DFT results

With PBEsol, we obtain for Cu [Fm-3m] (+3% uniaxial strain along [111]) a volume of 11.5 Å³ per atom. As measured, unstrained Cu (Fm-3m) has a volume of 11.49 Å³/atom (180 K, diffraction).
With Tersoff (force field), we obtain for 6H-carborundum [P63mc] (ε_[0001] = +3%, uniaxial) an energy relative to the unstrained cell of 15.11 meV/atom and a uniaxial stress, positive in tension of 15.70 GPa.
With PBEsol, we obtain for Hf3BPb [Pm-3m] (remark: without LO-TO splitting) a top optical phonon of 610 cm⁻¹.
With WC, we obtain for NaCl-type strontium monotelluride (-0.8% equibiaxial strain in (001)) (remark: doubtful) a mean electron mass of 0.33 electron masses.
With GW (G₀W₀@PBEsol), we obtain for rhombohedral RbYS2 [R-3m] a calculated smallest direct gap of 4.369 eV.
Calculations on w-BN [P63mc] (+2% biaxial strain in the (10-10) plane) with PET-OMat-S (machine-learned potential) (remark: without LO-TO splitting) yield a top optical phonon of 1085 cm⁻¹. Experimentally, unstrained BN (hexagonal, AA' stacking, P63/mmc) has a highest zone-centre phonon of 1366 cm⁻¹ (Raman spectroscopy).
Calculations on TaNb2CN2 [P3m1] with PET-MAD-S 1.6 (machine-learned potential) yield a bulk modulus of 263 GPa.
Calculations on rocksalt lithium hydride with PET-OMAD-S (machine-learned potential) (remark: without LO-TO splitting) yield a top optical phonon of 541 cm⁻¹. Measurements on it find a highest zone-centre phonon of 592.4 cm⁻¹.